compound & symmetry & case & theory & cell volume per atom [Å3/atom] & expt. \\
\hline
AgInZrTe3 & P21/m & - & r2SCAN meta-GGA & 30 & - \\
HfZr4TiN6 & P4mm & - & r2SCAN meta-GGA & 12 & - \\
orthorhombic TaLaO4 & - & (010) plane strained biaxially by -1.2% & PET-MAD-S 1.6 (machine-learned potential) & 13 & unstrained TaLaO4 (Cmc21): volume 13.61 Å³/atom (diffraction) \\
MgGeP2 & P-4m2 & under uniaxial strain of -1.5% in the [100] direction & r2SCAN meta-GGA & 22 & - \\
Y2ZnIn & Amm2 & - & HSE12 & 26 & - \\
AcTlSe2 & R-3m & - & DFT (PBEsol) & 33 & - \\
LaY3 & P-6m2 & - & r2SCAN+SOC & 35 & - \\
Ga2PbBr6 (gallium lead bromide) & R3 & - & SevenNet-0+D3(BJ) (machine-learned potential) & 33 & - \\
intermetallic HfIn3 & Fmmm & - & DFT (PBEsol) & 22 & - \\
Sn9Si (tin silicide) & R3m & (0001) plane strained biaxially by +3% & HSE06 hybrid DFT & 35 & - \\
Ag7Cu & Fmmm & - & DFT (PBEsol) & 16 & - \\
InN & F-43m & -1.5% biaxial strain in the (110) plane & vdW-DF3-opt1 & 15 & unstrained InN (P63mc): volume 15.39 Å³/atom (diffraction) \\
TlCu2BSe4 & I-4 & - & DFT (PBEsol) & 21 & - \\
Ta2W2MoN5 (tantalum tungsten molybdenum nitride) & P3m1 & under uniaxial strain of +0.8% in the [0001] direction & AM05 & 10 & - \\
intermetallic Zn2MgAl2 & I4/mmm & - & MS-B86bl & 18 & - \\
Sc2Br4ICl & Cm & - & rVV10 & 31 & - \\